Q: What does DD-r2SCANH give for Mg(HSO₄)₂·H₂O (space group C2/c, monoclinic)?
A: The difference between the lowest direct and fundamental band gaps (E_dir − Eg) in DD-r2SCANH is 0.06 eV.

Q: What does r2SCAN+rVV10 give for NaSbSe₂ (space group C2/c, monoclinic)?
A: The formation energy is -0.75 eV atom⁻¹.

Q: What does DFT-r2SCAN give for nepheline (NaAlSiO₄)?
A: The calculated density is 2.68 g/cm^3, the signed distance to the hull of all other phases (positive above) is 6 meV per atom and the E_coh is 5.93 eV atom⁻¹.
Experiment gives it a density of 2.6 g/cm³ (nepheline, specific gravity of mineral).

Task: estimate the r2SCAN+rVV10 result for Tl₂Pt₃Se₄ (space group P2/m, monoclinic).
Answer: formation energy -0.39 eV atom⁻¹

Task: estimate the r2SCAN+rVV10 result for Rb3LaBr6 (space group R-3c).
Answer: magnetic moment per atom 0.00 Bohr magnetons per atom

Q: What does r2SCAN+rVV10 give for Rb₃(CO₃)F (space group R-3c, rhombohedral)?
A: The magnetic moment per atom is 0.00 Bohr magnetons per atom.

Q: What does DFT-r2SCAN give for Na₂C₃O₇ (space group C2, monoclinic)?
A: The magnetic moment per atom is 0.00 Bohr magnetons per atom.

Q: What does DFT-r2SCAN give for rock-salt CsF (space group Fm-3m)?
A: The modulus of elasticity in shear is 11 GPa and the Young's modulus is 28 GPa.
Experimentally, it has a shear modulus of 9.61 GPa (NaCl structure, polycrystal, 298 K, Voigt-Reuss-Hill average of single-crystal constants, from single-crystal elastic constants) and a Young's modulus of 25.41 GPa (NaCl structure, polycrystal, 298 K, Voigt-Reuss-Hill average of single-crystal constants, from single-crystal elastic constants).

Task: estimate the r2SCAN+U result for NaFe2F6 (space group P42nm).
Answer: highest magnetic moment on any atom 4.08 μ_B, volume magnetization μ0M 0.10 T and magnetic energy difference ΔE = E_other − EFM (lowest-energy other order) -43 meV per magnetic atom

Q: What does DFT-r2SCAN give for HfNbB₃ (space group Cmcm, orthorhombic)?
A: The cell volume per atom is 10.5 Å³ per atom.

Task: estimate the r2SCAN+rVV10 result for Rb2CrF6 (space group P-3m1).
Answer: calculated Eg^dir 0.78 eV

Q: What does r2SCAN+rVV10 give for CrVF₄ (space group C2/m, monoclinic)?
A: The magnetic moment per atom is 0.00 Bohr magnetons per atom.

Q: What does r2SCAN+rVV10 give for CuMnSe₂ (space group I-42d, tetragonal)?
A: The cell volume per atom is 21.9 Å³ per atom.

Task: estimate the DFT-r2SCAN result for K₂PbO₃ (space group Pnma, orthorhombic).
Answer: calculated density 5.00 g/cm^3, signed distance to the hull of all other phases (positive above) 27 meV per atom and E_coh 3.55 eV atom⁻¹

Task: estimate the DFT-HSE06 result for Cs₃Pb₃Bi (space group R3c, rhombohedral).
Answer: calculated Eg^dir 1.41 eV

Task: estimate the DFT-r2SCAN result for BaSr₂Ag₃P₃ (space group P6₃/mmc, hexagonal).
Answer: cell volume per atom 24.2 Å³ per atom

Q: What does DFT-r2SCAN give for YMn₄Ag₃ (space group P4/mmm, tetragonal)?
A: The cell volume per atom is 17.8 Å³ per atom.

Q: What does DFT-r2SCAN give for Fe₃Ga₂Ge (space group P6/mmm, hexagonal)?
A: The cell volume per atom is 14.7 Å³ per atom.

Task: estimate the DFT-r2SCAN result for VReTcP (space group I-4, tetragonal).
Answer: bulk elastic modulus 286 GPa

Task: estimate the DFT-r2SCAN result for InWO₄ (space group P-1, triclinic).
Answer: formation energy -2.04 eV atom⁻¹

Task: estimate the DFT-HSE06 result for Tl2AgCuTe2 (space group Pmc21).
Answer: calculated Eg^dir 1.34 eV

Task: estimate the DFT-r2SCAN result for Mo₂BH (space group I4/mcm, tetragonal).
Answer: formation energy -0.16 eV atom⁻¹

Q: What does DFT-PBE give for Lu₂NiSn₆ (space group Cmmm, orthorhombic)?
A: The cell volume per atom is 23.9 Å³ per atom.
Measurements on it find a volume of 23.24 Å³/atom (diffraction).

Q: What does DFT-r2SCAN give for NdPt₃Si₂ (space group Imma, orthorhombic) (remark: 4f moments left out)?
A: The highest magnetic moment on any atom is 0.14 μ_B, the volume magnetization μ0M is 0.03 T, the magnitude of the spin polarisation of the Fermi-level density of states is 5 % and the magnetic energy difference ΔE = E_other − EFM (lowest-energy other order) is 11 meV per magnetic atom.